{"formula": "Ge3O3N2", "sg": "Pbam", "xc": "r2SCAN", "bulk modulus B0 [GPa]": 188}
{"formula": "Ba6CoSc2Ta3O18", "sg": "P-6m2", "xc": "r2SCAN+rVV10", "bulk modulus B0 [GPa]": 152}
{"formula": "ErCoB2", "sg": "Pnma", "xc": "r2SCAN", "bulk modulus B0 [GPa]": 160}
{"formula": "BaAu2Ge2", "sg": "I4/mmm", "xc": "r2SCAN", "bulk modulus B0 [GPa]": 71}
{"formula": "InSb2O6", "sg": "P42/mnm", "xc": "PBEsol", "bulk modulus B0 [GPa]": 174}
{"formula": "delta-Sb2Te", "xc": "r2SCAN+D4", "bulk modulus B0 [GPa]": 33}
{"formula": "LiAgIn2Te4", "sg": "I-42m", "xc": "r2SCAN", "bulk modulus B0 [GPa]": 33}
{"formula": "LiPt2Al4", "sg": "R-3m", "xc": "PBEsol", "bulk modulus B0 [GPa]": 136}
{"formula": "Hg3InS4", "sg": "I-42m", "xc": "PBEsol", "bulk modulus B0 [GPa]": 55}
{"formula": "PtBe4Zn", "sg": "F-43m", "xc": "r2SCAN", "bulk modulus B0 [GPa]": 170}
{"formula": "La3SbO3", "sg": "Pnma", "xc": "r2SCAN", "bulk modulus B0 [GPa]": 87}
{"formula": "Y3NTe3", "sg": "P21/c", "xc": "r2SCAN+rVV10", "bulk modulus B0 [GPa]": 55}
{"formula": "Sr2Rh3Ir2B4", "sg": "Fmmm", "xc": "r2SCAN", "bulk modulus B0 [GPa]": 167}
{"formula": "Y2AlGe2", "sg": "Immm", "xc": "r2SCAN", "bulk modulus B0 [GPa]": 85}
{"formula": "NiO2", "sg": "Fd-3m", "xc": "r2SCAN+U", "bulk modulus B0 [GPa]": 123}
{"formula": "Mg4GeTe5", "sg": "R-3m", "xc": "r2SCAN+rVV10", "bulk modulus B0 [GPa]": 52}
{"formula": "V5Ge3", "sg": "I4/mcm", "xc": "PBEsol", "bulk modulus B0 [GPa]": 193}
{"formula": "CoAl5(BO3)6", "sg": "P-1", "xc": "r2SCAN", "bulk modulus B0 [GPa]": 229}
{"formula": "AlTe", "sg": "R3m", "xc": "r2SCAN+rVV10", "bulk modulus B0 [GPa]": 25}
{"formula": "KNaNb2O6", "sg": "R3", "xc": "r2SCAN", "bulk modulus B0 [GPa]": 107, "measured": "KNaNb2O6 (alloy, Amm2): bulk modulus = 120.3 GPa (98% dense, resonant ultrasound spectroscopy)"}
{"formula": "Yb4Bi3", "sg": "I-43d", "xc": "PBEsol", "bulk modulus B0 [GPa]": 45, "measured": "bulk modulus = 32 GPa (anti-Th3P4, polycrystal, 298 K, high-pressure X-ray diffraction)"}
{"formula": "ZnCoMn5N7", "sg": "Cm", "xc": "r2SCAN", "bulk modulus B0 [GPa]": 234}
{"formula": "In2AlF9", "sg": "P321", "xc": "r2SCAN", "bulk modulus B0 [GPa]": 61}
{"formula": "LiInTe2", "sg": "R-3m", "xc": "r2SCAN+rVV10", "bulk modulus B0 [GPa]": 36}